Crystal & Space group & System & experimental value & Method & Remark & Result \\
\hline
AlGaInP3 & P3m1 & - & - & r2SCAN meta-GGA & - & electron effective mass m* 0.15 m_0 \\
Cd3PbSe2Te2 & Cm & - & - & PET-OMat-S (machine-learned potential) & without LO-TO splitting & highest phonon wavenumber at q = 0 (without LO–TO splitting) 132 1/cm \\
SnBeBaO4 & Cm & - & - & DFT-LDA & - & electron effective mass m* 0.45 m_0 \\
AgTlS & P-6m2 & - & - & DFT (PBEsol) & - & Hill-averaged shear modulus GH 13.21 GPa; VRH Young's modulus 36.38 GPa; single-crystal elastic constant C11 94.16 GPa; single-crystal elastic constant C12 75.06 GPa; single-crystal elastic constant C13 30.20 GPa; single-crystal elastic constant C33 46.18 GPa \\
Zn4SSeTe2 & Amm2 & - & - & r2SCAN meta-GGA & - & electron effective mass m* 0.15 m_0 \\
Zn2NiCo & P4/mmm & - & - & SOGGA & - & lowest ω_opt(Γ) (< 0 if imaginary) 85.01 1/cm \\
Sr4SiGeO8 & F222 & - & - & r2SCAN+D3(BJ)-ATM & doubtful & harmonic average of the effective mass of holes over crystal directions 2.299 m_0 \\
RhPdCaGe2 & I-4m2 & - & - & DFT (PBEsol) & - & atomic volume 18 A^3/atom \\
thallium hexafluorophosphate & R-3m & biaxial ε∥ = +1.6%, (0001) plane & - & HSE06 hybrid DFT & - & computed lowest direct band-gap energy E_dir 7.457 eV \\
GaAl3AsSb3 & P3m1 & -1.2% uniaxial strain along [0001] & - & r2SCAN meta-GGA & - & atomic volume 28 A^3/atom \\
RuMn4Ta & F-43m & - & - & DFT (PBEsol) & - & isotropic Poisson ratio (VRH) 0.301; vL (polycrystal) 6.472 km/s; isotropic aggregate VS 3.456 km/s; elastic Debye temperature θD 502.1 K \\
BiZnBaH & P3m1 & - & - & DFT (PBEsol) & - & ΔHf -0.6 eV atom⁻¹ \\
PdIr2Ba & R3m & - & - & r2SCAN meta-GGA & without LO-TO splitting & highest phonon wavenumber at q = 0 (without LO–TO splitting) 184 1/cm \\
PbSi4C & Imm2 & uniaxial [010] strain of -2.4% & - & r2SCAN meta-GGA & - & density of states within about 0.2 eV of the Fermi energy 0.243 states/eV per atom; energy difference ΔE with respect to the unstrained lattice 4.917 meV per atom; tension-positive uniaxial stress -3.557 GPa \\
cubic pyrochlore calcium pyrotantalate & - & pressurized to 5 GPa & Ca2Ta2O7 (Fd-3m) at ambient pressure: volume = 12.67 Å³/atom (diffraction) & r2SCAN meta-GGA & - & atomic volume 13 A^3/atom \\
MgSr5 & R32 & - & - & r2SCAN meta-GGA & - & cell length a 7.142 Å; cell length c 20.31 Å; ρ 2.568 g/cm^3; average nearest-neighbour interatomic distance 4.082 Å \\
Ga4Se3S & P63mc & +2.4% biaxial strain in the (0001) plane, other dimensions held & - & HSE06+D3(BJ) & - & computed band gap 1.5 eV \\
Al2ScN3 & P-6m2 & uniaxial [1-100] strain of +1.5% & - & DFT (PBEsol) & without LO-TO splitting & highest phonon wavenumber at q = 0 (without LO–TO splitting) 774 1/cm \\
SnVO2 & R-3m & - & - & LDA+U & - & magnetization M 0.5 μB per atom \\
Al3NiIr2Ti3 & P-62m & - & - & optPBE-vdW & - & atomic volume 15 A^3/atom \\
selenium dioxide & C2/c & - & - & r2SCAN+D3(BJ) & doubtful: it relaxed to a cell whose proportions differ from the given one's by over 8%; without LO-TO splitting & highest phonon wavenumber at q = 0 (without LO–TO splitting) 764 1/cm \\
ZnSr2Ba2 & P4/mmm & - & - & AM05 & - & atomic volume 46 A^3/atom \\
FeKCsGeTe4 & I222 & - & - & DFT-LDA & - & atomic volume 32 A^3/atom \\
ordered Hf0.5Ti0.5Al & P4/mmm & - & - & r2SCAN meta-GGA & - & in-plane ρλ product 8.844 10⁻¹⁶ Ω m²; product of resistivity and electron mean free path along the c direction 10.91 10⁻¹⁶ Ω m² \\